Calculated properties

With GFN1-xTB (tight binding), we obtain for zinc-blende BP in F-43m (-2.4% biaxial strain in the (110) plane) a mean atomic volume of 11.5 Å^3/atom. When unstrained BP (F-43m) is measured, the volume is 11.77 Å³/atom (diffraction).

With DFT-LDA, we obtain for ordered In0.5GaAl0.5S3 in R3 a mean atomic volume of 18.3 Å^3/atom.

With DFT-LDA, we obtain for Sb2Ga3As5 in Cm (remark: doubtful: the cells may differ in a second way, such as a distortion that only some of them made, so their differences needn't come from the stated change) a mean atomic volume of 23.9 Å^3/atom.

With MACE-MPA-0+D3(BJ) (machine-learned potential), we obtain for LaSbIn2O6 in P-3m1 a mean atomic volume of 15.2 Å^3/atom.

Calculations on WC-type VN with optB88-vdW yield a mean atomic volume of 8.7 Å^3/atom. Experimentally, VN (Fm-3m) has a volume of 8.82 Å³/atom (293 K, diffraction).

With DFT (PBE), we obtain for Co2NiSi6 in I4/mmm (+2% uniaxial strain along [110]) a mean atomic volume of 13.0 Å^3/atom.

With DFT (PBE), we obtain for Ta2Si3C5 in P3m1 a mean atomic volume of 12.0 Å^3/atom.

With DFT (PBEsol), we obtain for TaNiGeSi in Pmn21 a mean atomic volume of 14.4 Å^3/atom.